Simulation summary

A neutral Zn vacancy in InGaZnO4 [R3m] (28-atom cell) was studied in PBE+D3, where its computed maximum gap around the Fermi energy equals 1.355 eV and its computed HOMO-LUMO energy gap ΔE<sub>HL</sub> equals 0.059 eV. Experiment gives undoped InGaZnO4 (R-3m) a band gap of 3.27 eV (powder, optical gap).
The (10-11) surface of BaCd2Sb2 [P-3m1] (11.2 Å film) was studied in PBE, where its avg. NN distance r<sub>NN</sub> equals 2.985 Å, its distance between the top and bottom atomic planes of the slab equals 8.240 Å and its separation of the closest pair of atoms equals 2.799 Å.
Within PET-OMat-S+D3(BJ) (machine-learned potential), a sheet of AlGa3Te4 is found to have a mixing enthalpy ΔH<sub>mix</sub> with respect to AlTe and GaTe in the same 2D structure of -10.11 meV/atom.
Neutral V<sub>Al</sub> (site 1 of 3) in rhombohedral Al<sub>3</sub>YO<sub>6</sub> [No. 146] (40-atom supercell) was studied in PBE, where its net spin magnetic moment per cell equals 2.999 μB and its largest local spin magnetic moment μ<sub>spin</sub> equals 0.349 μB.
A slab cut parallel to the (11-20) plane of InLiS<sub>2</sub> (roughly 8 angstroms thick, using the ordered phase's crystallographic axes, outermost sulfur atoms replaced by tellurium) was studied in r2SCAN, where its VBM depth below vacuum equals 6.10 eV.
The (110) facet of chalcopyrite MgSiAs<sub>2</sub> (6.3 Å thick film) was studied in CHGNet 0.3.0+D3(BJ) (machine-learned potential), where its surface energy σ equals 0.69 J/m².
Within HSE06, the (11-20) facet of trigonal In<sub>3</sub>PAsSb [No. 156] (8.7 Å thick film) is found to have a computed minimum direct band gap of 1.547 eV.
tetragonal Au<sub>2</sub>Mn [No. 139] was studied in r2SCAN, where its density of states within about 0.4 eV of the Fermi energy equals 0.328 states/eV per atom, its electron spin polarization in an energy window around E<sub>F</sub> equals -9.53 % and its largest local spin magnetic moment μ<sub>spin</sub> equals 4.176 μB. As measured, Au2Mn (I4/mmm) has an ordered moment of 3 μB (CaC2 type, for Mn).
Within PBEsol, GaAlP2 [Pm] is found to have a unit cell dimension a of 6.677 Å, a b lattice parameter of 3.860 Å and a unit-cell edge length c of 9.445 Å.
Zn<sub>Cu</sub> in monoclinic CuP<sub>2</sub> [No. 14] (1/8 substitution) was studied in PBEsol, where its unit cell dimension a equals 5.771 Å, its b lattice parameter equals 4.794 Å, its unit-cell edge length c equals 7.418 Å, its average bond length at the dopant site (5 nearest neighbors) equals 2.419 Å and its volume change per atom equals 1.131 %.
The (010) facet of monoclinic NbTe<sub>2</sub> [No. 12] (5.5 Å thick film) was studied in r2SCAN, where its work function equals 5.26 eV.
A 2D slab of monoclinic ordered W<sub>0.5</sub>Mo<sub>0.5</sub>Te<sub>2</sub> [No. 12] (3 ML) was studied in GLLB-SC (remark: doubtful), where its harmonic mean of the directional hole effective masses equals 0.543 m0.